Formula & Symmetry & Case & Theory & Remark & Result & experiment \\
\hline
monoclinic CsI2 & C2/m & (100) biaxial strain, ε = +2% & AM05 & - & computed smallest direct gap 1.776 eV & - \\
trigonal CdMg3O4 & P3m1 & - & hybrid DFT (HSE06) & - & computed smallest direct gap 2.485 eV & - \\
monoclinic La4S2TeSeH4 & C2/m & (010) biaxial strain, ε = -1.5% & DFT (r2SCAN) & - & computed smallest direct gap 2.410 eV & - \\
rhombohedral Zn4HgTe5 & R3m & 1 GPa & hybrid DFT (HSE06) & - & computed smallest direct gap 1.358 eV & - \\
Lu2Se3 & C2/c & - & hybrid DFT (HSE06) & - & computed smallest direct gap 2.232 eV; energy relative to the R-3c structure -1.08 meV/atom & - \\
rhombohedral Al7PAs4Sb2 & R3m & with the lattice vectors of Ga7PAs4Sb2 & r²SCAN0+SOC & - & computed smallest direct gap 2.195 eV & - \\
trigonal Nb2LiNaS4 & P-3m1 & - & HSE12 & - & computed smallest direct gap 2.046 eV & - \\
tetragonal NbAlSr2O6 & I4/m & - & hybrid DFT (HSE06) & - & computed smallest direct gap 4.587 eV & - \\
cubic AlSb & F-43m & under uniaxial strain of +1% in the [110] direction & DFT-PBEsol & - & computed smallest direct gap 1.390 eV & unstrained AlSb (F-43m): smallest direct gap = 2.39 eV (extrapolated to 0 K) \\
trigonal ZrTl2F6 & P-3m1 & 2.5 GPa & hybrid DFT (HSE06) & - & computed smallest direct gap 6.200 eV & - \\
tetragonal AgCs2Cl7 & I4/mmm & under uniaxial strain of +2.4% in the [001] direction & hybrid DFT (HSE06) & - & computed smallest direct gap 1.867 eV & - \\
cubic CsCdCl3 & Pm-3m & +3% biaxial strain in the (001) plane & HSE06@PBE & - & computed smallest direct gap 3.430 eV & unstrained CsCdCl3 (P63/mmc): optical gap = 4.75 eV (optical absorption) \\
monoclinic SnPb2BaTe4 & P2/m & - & hybrid DFT (HSE06) & - & computed smallest direct gap 1.105 eV & - \\
tetragonal HfK2Cl4Br2 & I4/m & - & r²SCAN+D3(BJ)-ATM & - & computed smallest direct gap 4.219 eV & - \\
Ruddlesden-Popper Ba2SnO4 & I4/mmm & +1% uniaxial strain along [001] & QSGW & - & computed smallest direct gap 5.972 eV & - \\
orthorhombic LaScO3 & Pnma & -0.8% biaxial strain in the (001) plane & RS-DDH & - & computed smallest direct gap 6.291 eV & unstrained LaScO3 (Pnma): band gap = 6.0 eV (onset of optical conductivity) \\
wurtzite GaN & - & (10-10) biaxial strain, ε = -2% & hybrid DFT (HSE06) & - & computed smallest direct gap 3.346 eV & unstrained GaN (P63mc): band gap = 3.36 eV (bulk) \\
rhombohedral ZnMg4Se5 & R3m & - & DFT (r2SCAN) & - & computed smallest direct gap 2.542 eV & - \\
trigonal Ca2SrS3 & P-3m1 & - & DFT (r2SCAN) & - & computed smallest direct gap 3.513 eV & - \\
monoclinic CdCu2SiO3Se & Cm & - & hybrid DFT (HSE06) & doubtful & computed smallest direct gap 0.874 eV & - \\
orthorhombic AuLaSe2 & Pnnm & (010) biaxial strain, ε = -4.5% & DFT (r2SCAN) & - & computed smallest direct gap 1.717 eV & - \\
chalcostibite CuSbS2 & Pnma & (001) biaxial strain, ε = -2.4% & TASK & - & computed smallest direct gap 1.542 eV & unstrained CuSbS2 (Pnma): smallest direct gap = 1.6 eV (300 K, optical absorption) \\
rhombohedral PbCaO3 & R-3 & with the lattice vectors of CaSnO3 & hybrid DFT (HSE06) & - & computed smallest direct gap 3.681 eV & - \\
tetragonal SrBaAg2Sb2 & P-4m2 & - & DD-r²SCANH & - & computed smallest direct gap 1.281 eV & - \\
monoclinic ScYSrTe4 & P2/m & (001) biaxial strain, ε = +1.6% & QSGW & - & computed smallest direct gap 1.755 eV & - \\
Ag5BrI4 & I4/mmm & - & DSH+SOC & - & computed smallest direct gap 3.393 eV & - \\
RbInGeBr6 & P312 & - & hybrid DFT (HSE06) & - & computed smallest direct gap 3.335 eV & - \\
2H-MoTe2 & - & [1-100], [0001] shear strain component = +1.5% & hybrid DFT (HSE06) & - & computed smallest direct gap 1.422 eV & MoTe2 (P63/mmc): smallest direct gap = 1.06 eV (roughly, as the A exciton's energy, at an unstated temperature, by spectroscopic ellipsometry, on exfoliated multilayer flakes) \\
Hg3Zn2Te5 & R3m & - & hybrid DFT (HSE06) & - & computed smallest direct gap 0.556 eV & - \\
MgCdS2 & R3m & - & HSE12 & - & computed smallest direct gap 3.292 eV & - \\
rhombohedral Al2MgO4 & R3m & - & hybrid DFT (HSE06) & - & computed smallest direct gap 6.486 eV & - \\
tetragonal Li2NaBrI2 & I4/mmm & 2 GPa & DD-r²SCANH & - & computed smallest direct gap 6.732 eV & - \\